- SnGe$_5$ (Imm2), ε$_{biax}$ = +2.4% in the (100) plane: r2SCAN theoretical bandgap 0.00 eV
- MgCdZn$_2$O$_4$ (Amm2), uniaxial strain ∥ [010]: -0.8%: PBEsol lattice parameter a 3.331 angstrom, b-axis lattice constant 7.791 angstrom, c-axis lattice parameter 8.274 angstrom, ρ$_{calc}$ 5.127 g/cc, nearest-neighbor distance averaged over all atoms 1.988 angstrom, distance from cadmium to the closest atom in its first coordination shell 2.120 angstrom
- MoO3, sheet, +1% biaxial strain in its plane: LDA IP 8.83 eV
- Sc$_3$AlN$_4$ (Pmmm), ε$_{biax}$ = +1.5% in the (100) plane: AM05 elastic strain energy 6.881 meV per atom, average in-plane stress (tensile positive) 7.198 GPa
- V2Se5 (I4/mmm), at 2 GPa: r2SCAN theoretical bandgap 0.00 eV
- cubic BaFeO$_3$, spin-paired calculation: PBEsol atomic volume 11.5 Å^3/atom [observed: BaFeO3 (R3m): volume = 13.08 Å³/atom (293 K, diffraction)]
- AlLuO3 (P3m1): PBE (remark: without LO-TO splitting) highest Γ-point phonon frequency 767 cm-1
- AlGaNSb (Pc), +0.5% uniaxial strain along [001]: LAK electronic density of states near the Fermi level (within about 0.4 eV) 0.070 states/eV per atom
- zinc-blende GaAs, ε$_{biax}$ = -0.75% in the (001) plane: PBE atomic volume 23.5 Å^3/atom [observed: unstrained GaAs (F-43m): volume = 22.59 Å³/atom (diffraction)]
- VO$_2$ (Pmc2$_1$): PBE (remark: not the ground state) lattice parameter a 2.987 angstrom, b-axis lattice constant 4.722 angstrom, c-axis lattice parameter 9.334 angstrom, ρ$_{calc}$ 4.185 g/cc, nearest-neighbor distance averaged over all atoms 1.831 angstrom, distance from vanadium to the closest atom in its first coordination shell 1.787 angstrom [observed: VO2 (P21/c): density = 4.65 g/cm³]
- Ti$_3$V$_3$GeSi$_2$ (P-6): PBEsol heat of formation -0.62 eV atom⁻¹
- Hf$_2$TaNiSi$_4$ (Pm): PBE ⟨d⟩ from the Ta site to its 8 NNs 2.676 angstrom
- TiWO$_5$ (I4mm): r2SCAN+rVV10 (remark: doubtful) direction-averaged hole mass m$_h$ (harmonic mean) 1.439 m_e
- wolframite-type FeWO$_4$, spin-paired calculation: r2SCAN (remark: doubtful: the average over energy may be far from the value at the Fermi level itself, and can even change the other way) electronic density of states near the Fermi level (within about 0.4 eV) 0.379 states/eV per atom
- Cd$_2$Zn$_3$S$_3$Se$_2$ (R3m): PBEsol electron effective mass m* 0.11 m_e
- Mo$_5$Ag (P2/m): MACE-MPA-0 (machine-learned potential) min. optical phonon freq. at Γ (imag. as negative) 68.93 cm-1